Computed values

DFT-r2SCAN predicts that RhSi [Pnma] has a volume of 13.7 Å^3/atom. In experiments on RhSi (P21/c), the volume is 13.04 Å³/atom (diffraction).
r2SCAN+rVV10 gives NaCl-type CaTe a volume of 32.0 Å^3/atom. In experiments on CaTe (Fm-3m), the volume is 31.93 Å³/atom (diffraction).
HSE06+D3 predicts that tetragonal Cu₄HfS₄ [P-42m] has a volume of 18.4 Å^3/atom.
r2SCAN+rVV10 predicts that La2Ni2I [P63/mmc] has a volume of 25.6 Å^3/atom.
r2SCAN+rVV10 gives orthorhombic La₂C₂Te [Cmcm] a volume of 23.5 Å^3/atom.
HSE06+D3 predicts that orthorhombic GaI [Cmcm] has a volume of 29.4 Å^3/atom.
HSE06+D3 predicts that Na2Mg(CO3)2 [R-3] has a volume of 10.1 Å^3/atom. In experiments on it, the volume is 10.52 Å³/atom (diffraction).
DFT-r2SCAN predicts that rhombohedral ScIr₄In₄ [R-3m] has a volume of 18.2 Å^3/atom.
DFT-r2SCAN predicts that Ta2MoBeB5 [C2] has a volume of 9.2 Å^3/atom.
DFT-r2SCAN gives tetragonal Mo₂OsB₂ [P4/mbm] a volume of 11.1 Å^3/atom.
DFT-r2SCAN gives Ag2GeS3 [Cmc21] a volume of 22.4 Å^3/atom. Experimentally, it has a volume of 22.06 Å³/atom (diffraction).
DFT-PBEsol predicts that S-phase MgCuAl₂ has a volume of 16.2 Å^3/atom. Experimentally, it has a volume of 16.55 Å³/atom (diffraction).
DFT-r2SCAN predicts that rhombohedral CaZn₂₅S₂₆ [R3] has a volume of 19.9 Å^3/atom.
DFT-r2SCAN predicts that tetragonal VMo₃As [P4/nmm] has a volume of 15.4 Å^3/atom.
HSE06+D3 predicts that tetragonal RbLiO [P4/nmm] has a volume of 13.8 Å^3/atom. Experiment gives RbLiO (Pnma) a volume of 17.11 Å³/atom (diffraction).
DFT-PBEsol predicts that rhombohedral TlInF₆ [R-3] has a volume of 15.6 Å^3/atom.
DFT-r2SCAN gives tetragonal AcPd₂Si₂ [I4/mmm] a volume of 19.3 Å^3/atom.
r2SCAN+rVV10 gives monoclinic ThN₂H₂ [P2₁/c] a volume of 11.1 Å^3/atom.
DFT-r2SCAN gives alpha-MoB₂ [P6/mmm] a volume of 8.7 Å^3/atom. Experiment gives MoB2 (P6/mmm) a volume of 8.14 Å³/atom (diffraction).
HSE06+D3 gives rhombohedral KLiSb₂O₆ [R3] a volume of 11.4 Å^3/atom.
DFT-r2SCAN predicts that Ti3As4Se2S4 [P-3m1] has a volume of 23.3 Å^3/atom.
DFT-r2SCAN gives beta-YF3-type SmF₃ a volume of 12.8 Å^3/atom. Measurements on SmF3 (Pnma) find a volume of 13.00 Å³/atom (diffraction).
DFT-r2SCAN predicts that hcp Ag has a volume of 17.3 Å^3/atom. As measured, Ag (P63/mmc) has a volume of 17.81 Å³/atom (diffraction).
DFT-PBE predicts that Cs4LiSiO4 [I-4] has a volume of 46.6 Å^3/atom.